First-principles data

formula & space group & system & functional & remark & result & expt. \\
\hline
beta-indium(II) selenide & P6_3/mmc, hexagonal & sheet, 3-layer stack & optB86b-vdW & - & CBM depth below vacuum 4.9 eV & InSe (layered, R3m): electron affinity = 4.45 eV (few layers) \\
CrB-type zirconium monosilicide & - & - & PBE & - & density of states within about 0.2 eV of the Fermi energy 0.273 states/eV per atom; average band velocity magnitude at EF 4.729 10⁵ m/s & - \\
Y2GaAlN4(010) slab & Cm, monoclinic & film 7.0 angstroms in thickness & PBEsol & - & avg. NN distance rNN 1.950 Å; film thickness measured between the outermost atomic centers 5.655 Å; shortest interatomic distance 1.813 Å & - \\
Co3Ni2Si10 & P-1, triclinic & Cu_{Ni} center, site fraction 1/4 & PBEsol & doubtful: it includes the strain energy of another functional's geometry & energy of substitution 1.6 eV & - \\